Computed values

Crystal; Space group; Case; Functional; Remark; Result; lab value
Pt3Zn3Al2; Pm; Pb substituting for Al (12-fold site), 1 in 8; PBEsol; -; near-Fermi-level density of states (DOS, window half-width ≈ 0.4 eV) 0.296 states/eV per atom; -
C49 HfSi2(110) surface; #63; d_slab = 3.6 Å; r2SCAN; doubtful; near-Fermi-level density of states (DOS, window half-width ≈ 0.2 eV) 0.570 states/eV per atom; -
orthorhombic HfZrO4(100) surface; #65; d_slab = 6.8 Å; AM05; -; ionization potential 7.14 eV; -
hexagonal GeC; #194; freestanding sheet, thickness 1 layer; HSE06; -; E_vac − E_CBM 2.39 eV; -
orthorhombic BeCd2SSe2(010) surface; #44; d_slab = 6.1 Å; PBE; -; γ_surf 0.37 J m⁻²; -
ZnGeSn2O6; R3; -; MACE-MPA-0 (machine-learned potential); -; "C44 52.96 GPa; Hill-averaged Poisson ratio 0.346; polycrystalline longitudinal sound velocity 5.634 km s⁻¹; polycrystalline transverse sound velocity 2.734 km s⁻¹; Debye temperature (elastic) 393.5 K"; -
rhombohedral C; #166; freestanding sheet, 3-layer; revTPSS; -; work function Φ 4.19 eV; C (graphene, P63/mmc): work function 4.34 eV (monolayer, film)
monoclinic Ge3Si; #12; neutral silicon-on-germanium antisite (Si_{Ge}) (site 2 of 2), +0.8% equibiaxial strain in (100) ∥ cubic {111}, supercell size: 32 atoms, μ at the Si-rich limit; LDA; doubtful: it includes the strain energy of another functional's geometry; E_form 0.13 eV; -
BeGeAsP; Pm; neutral Be-on-Ge antisite (site 2 of 2), 32-atom cell; rSCAN; -; near-Fermi-level density of states (DOS, window half-width ≈ 0.4 eV) 0.181 states/eV per atom; -
monoclinic InAl3O6; #8; -; PBE; -; harmonic mean of the directional hole effective masses 3.070 m_0; -
orthorhombic SiS2; Ibam; In substituting for Si, 1 in 16; PBE+D3(BJ); -; substitution energy 2.17 eV; -
TiO2; P3121; P substituting for O, 1 in 18; SevenNet-l3i5 (machine-learned potential); -; substitution energy 5.14 eV; -
ilmenite MgTiO3; -; -; PBEsol; -; maximum zone-centre phonon frequency ω_max of the modelled cell 702.4 1/cm; -
triclinic TaNbBr5Cl3; #1; -; PBE+D3(BJ); doubtful; static k value 7.3; -
orthorhombic Hf2Al3(100) surface; #43; d_slab = 7.1 Å; r2SCAN; -; γ_surf 1.93 J m⁻²; -
cubic CoTc3; #221; -; MACE-MPA-0 (machine-learned potential); -; formation energy per atom 0.03 eV/atom; -
orthorhombic SiO2(010) surface; #33; d_slab = 10.7 Å; PBE; -; calculated E_g 3.67 eV; bulk SiO2 (P3221): optical gap 9.65 eV (low-loss EELS onset)
orthorhombic Sb2Se3; #62; freestanding sheet, 2-layer; LDA; -; E_vac − E_CBM 4.57 eV; Sb2Se3 (Pnma): electron affinity 4.15 eV
rhombohedral Sc4InN5; #166; neutral nitrogen vacancy (V_{N}) (site 2 of 3), relative to the pure elements, supercell of 30 atoms; PET-OMat-S (machine-learned potential); -; E_form 3.63 eV; -
rhombohedral Ga2CO(11-20) surface; #160; d_slab = 9.9 Å; WC; doubtful: it includes the strain energy of another functional's geometry; γ_surf 1.38 J m⁻²; -
β-Ga2O3(100) surface; -; d_slab = 18.2 Å; PBE+D4; -; ionization potential 7.03 eV; -
Ti3AlN; Pm-3m; -; PBE; -; "unit-cell edge length a 4.128 angstrom; calculated density 4.358 g cm⁻³; ⟨d_NN⟩ 2.235 angstrom; average distance from Al to its 12 nearest neighbors 2.919 angstrom"; a = 4.112 Å (powder)
rhombohedral Mg2SnGeO6; #146; -; PBEsol+D3; -; "calculated largest E_g near the Fermi energy 3.065 eV; calculated HOMO-LUMO energy gap ΔE_HL 3.065 eV"; -
Li3Ga2; R-3m; (0001) surface, 9.2 Å film; r2SCAN; -; work function Φ 4.28 eV; -
rhombohedral MoRe3S4Te4; #160; arsenic substitutional on tellurium (As_{Te}) (next to 3 Re), 1 in every 8 substituted; PBE; doubtful: the average over energy may be far from the value at the Fermi level itself, and can even change the other way; near-Fermi-level density of states (DOS, window half-width ≈ 0.4 eV) 0.237 states/eV per atom; -
GeBi2Sb2Se7; P3m1; -; LDA; -; calculated HOMO-LUMO energy gap ΔE_HL 0.074 eV; -
monoclinic Bi4S3Se3; #12; -; PBE0@PBE; -; calculated direct gap E_g,dir 1.258 eV; -
monoclinic TiSn2S6; #12; freestanding sheet, 2-layer; PBE+D3(BJ); -; ionization potential 6.40 eV; -
tetragonal GaBSb2; #115; neutral antimony-on-gallium antisite (Sb_{Ga}), relative to the pure elements, supercell of 64 atoms; r²SCAN+D3(BJ); doubtful: it includes the strain energy of another functional's geometry; E_form 2.03 eV; -
trigonal Zn2SSe; #156; neutral zinc vacancy (V_{Zn}) (next to 1 S and 3 Se), relative to the pure elements, supercell of 36 atoms; PBE+D3(BJ); doubtful: it includes the strain energy of another functional's geometry; E_form 2.81 eV; -
monoclinic Li6AsPO8; #6; -; r2SCAN; -; "isotropic shear modulus μ (Hill approximation) 43.29 GPa; Young's modulus E in the Hill approximation 108.7 GPa; maximum zone-centre phonon frequency ω_max of the modelled cell 1025 1/cm; Hill-averaged Poisson ratio 0.255; polycrystalline longitudinal sound velocity 6.775 km s⁻¹; polycrystalline transverse sound velocity 3.884 km s⁻¹"; -
In4AlP2As3; I-4m2; -; PET-MAD-S 1.6 (machine-learned potential); -; "isotropic shear modulus μ (Hill approximation) 29.41 GPa; Young's modulus E in the Hill approximation 76.23 GPa; C11 108.0 GPa; C12 28.81 GPa; C13 49.83 GPa; C33 88.02 GPa"; -